* ZrNa₂SeO₆ (space group R3̄), ε_biax = +1% in the (0001) plane: DFT (r2SCAN) cell volume per atom 11 Å³/atom
* PtHfO₄ (space group Cmmm), Cmmm starting structure: vdW-DF-cx (remark: doubtful) hole effective mass (harmonic mean over directions) 1.590 m0
* Cd2ZnSSe2 (space group Cmc21), +2.4% uniaxial strain along [100], other dimensions held: hybrid DFT (HSE06) calculated energy gap 1.9 eV
* NbCa₂N₃ (space group C2/c), ε_biax = -1% in the (010) plane: DFT (r2SCAN) cell volume per atom 16 Å³/atom
* YbMn2Ge2 (space group I4/mmm): DFT-PBEsol (remark: not the ground state) cell volume per atom 16 Å³/atom [measured: volume = 17.89 Å³/atom (diffraction)]
* Ru3Ni2Cu (space group P4mm), -1.5% biaxial strain in the (001) plane: DFT (r2SCAN) (001) out-of-plane strain 2.106 %
* Pt₂Ta (space group Fd3̄m): DFT (r2SCAN) (remark: doubtful) bulk modulus B 277 GPa
* Ag₆TaSb (space group P4/mmm): hybrid DFT (HSE06) (remark: doubtful: it relaxed to a cell whose proportions differ from the given one's by over 8%; without LO-TO splitting) ω_max(Γ) 156 cm^-1
* Rh₃Ti (space group Pm3̄m), ε_biax = +2.4% in the (110) plane: DFT-PBEsol calculated energy gap 0.0 eV [measured: unstrained Rh3Ti (Pm-3m): band gap = 0 eV (a metal, no gap)]
* Mg2Cd2ZnS5 (space group P1), P1 order with 55% unlike pairs: DFT-PBEsol cell volume per atom 23 Å³/atom
* TlLi₂AsI₆ (space group R3̄): DFT (r2SCAN) softest optical mode frequency at q = 0 (negative if unstable) 30.90 cm^-1
* rutile molybdenum dioxide (space group P4₂/mnm): AM05 total magnetic moment per atom 0.6 μ_B/atom
* L10 CuAu, -0.8% [110] uniaxial strain: DFT (r2SCAN) unit cell dimension a 2.826 Å, c-axis lattice parameter 3.631 Å, crystal density 14.91 g/cc, nearest-neighbor distance averaged over all atoms 2.694 Å, minimum distance from Cu to its nearest neighbors 2.694 Å, distance from Cu to its farthest first-shell neighbor 2.826 Å [measured: unstrained CuAu (tetra-auricupride, P4/mmm): density = 15.03 g/cm³; unstrained CuAu (P4/mmm): a = 2.8, c = 3.67 Å (diffraction)]
* CoPbNaH₆ (space group F4̄3m): TASK (remark: doubtful) hole effective mass (harmonic mean over directions) 3.850 m0
* AlK₂F₆ (space group P3̄m1), at 10 GPa: WC density of states N(E) averaged over approximately E_F ± 0.2 eV 1.270 states/eV per atom
* Ni₃Pt₂Mo₃Mn₂ (space group P4/mmm), ε_biax = -1% in the (110) plane: BEEF-vdW density of states N(E) averaged over approximately E_F ± 0.2 eV 0.856 states/eV per atom, electron spin polarization in an energy window around E_F -8.39 %, maximum site-projected spin moment 3.390 μ_B
* Lu₂SSe₂ (space group Immm): PET-OMat-S (machine-learned potential) softest optical mode frequency at q = 0 (negative if unstable) 66.43 cm^-1
* Hg₂Mg₂S₃Se (space group R3m): DFT (r2SCAN) hole effective mass (harmonic mean over directions) 0.314 m0
* CdGa2AsPO7 (space group R3): TM electron effective mass 0.81 m0
* Ba₄SrSe₄S (space group Immm): hybrid DFT (HSE06) crystal density 4.719 g/cc, nearest-neighbor distance averaged over all atoms 3.209 Å, unit cell dimension a 4.590 Å, b-axis length 6.547 Å, c-axis lattice parameter 23.07 Å, average distance from the Ba site to its 6 nearest neighbors 3.277 Å
* Ga₅In₃Se₅S₃ (space group P3m1), ε_biax = -0.75% in the (0001) plane: rev-vdW-DF2 electron effective mass 0.12 m0
* ZnHg₂Cd₃Te₆ (space group P3m1), ε_biax = +2.4% in the (0001) plane: DFT (r2SCAN) cell volume per atom 35 Å³/atom
* lanthanum copper oxysulfide (space group P4/nmm), in the LaCuOSe lattice: DFT (r2SCAN) low-frequency dielectric constant 34
* RuZr₆Si₂ (space group P6̄2m), in the Zr₆RuGa₂ lattice: WC density of states N(E) averaged over approximately E_F ± 0.2 eV 1.031 states/eV per atom
* Ir₃W (space group Pm3̄m): DFT (LDA) cell volume per atom 14 Å³/atom [measured: Ir3W (P63/mmc): volume = 14.35 Å³/atom (diffraction)]
* Ni₄LiSb₂ (space group R3̄m): DFT (r2SCAN) density of states N(E) averaged over approximately E_F ± 0.2 eV 0.741 states/eV per atom
* Hf4Zr4CN (space group C2/m): DFT-PBEsol formation energy from the elements -0.6 eV per atom
* PtNb (space group P4/nmm), in the NbCu lattice: SevenNet-l3i5 (machine-learned potential) elastic stiffness c11 277.6 GPa, elastic stiffness c12 290.2 GPa, elastic stiffness c13 245.6 GPa, elastic stiffness c33 317.3 GPa, elastic stiffness c44 96.01 GPa
* IrNi3Ag6Al2 (space group P3m1): DFT (r2SCAN) density of states N(E) averaged over approximately E_F ± 0.4 eV 0.560 states/eV per atom
* ilmenite-type magnesium metagermanate (space group R3̄): hybrid DFT (HSE06) calculated energy gap 6.0 eV [measured: MgGeO3 (Pbca): optical gap = 5.68 eV (polycrystal, 295 K, diffuse reflectance)]
* Sc₄SrCaO₈ (space group P3̄1m): SCAN+rVV10 formation energy from the elements -3.4 eV per atom
* GeTe (space group P63/mmc): DFT (r2SCAN) cell volume per atom 27 Å³/atom [measured: GeTe (Fm-3m): volume = 27.16 Å³/atom (diffraction)]